Calculated properties

crystal & symmetry & method & volume per atom [Å3/atom] & observed \\
\hline
cubic Ni2TiGe & Fm-3m & DFT-r2SCAN & 12.4 & - \\
cubic La2CuZn & Fm-3m & DFT-r2SCAN & 25.4 & - \\
monoclinic Sc2Pt2In3Al & Cm & DFT-r2SCAN & 19.7 & - \\
monoclinic C4H14N2O11S2U & C2/c & r²SCAN+rVV10 & 9.2 & volume 9.39 Å³/atom (150 K, diffraction) \\
monoclinic K2MoO3S & C2/m & DFT-r2SCAN & 20.4 & - \\
PdAl6Si2 & P-62m & DFT-r2SCAN & 16.0 & - \\
trigonal Cs3RbMg2Br8 & P-3m1 & r²SCAN+rVV10 & 40.2 & - \\
Hf3Co2Ni3 & P-62m & DFT-r2SCAN & 14.4 & - \\
tetragonal RbCoBr4 & I41/amd & r²SCAN+U+rVV10 & 38.3 & - \\
monoclinic Pd8SiBi2 & C2/m & DFT-r2SCAN & 16.9 & - \\
tetragonal Fe3Pt2 & I4/mmm & DFT-r2SCAN & 13.6 & - \\
monoclinic Ba2GeBiAs & P21/m & r²SCAN+rVV10 & 36.3 & - \\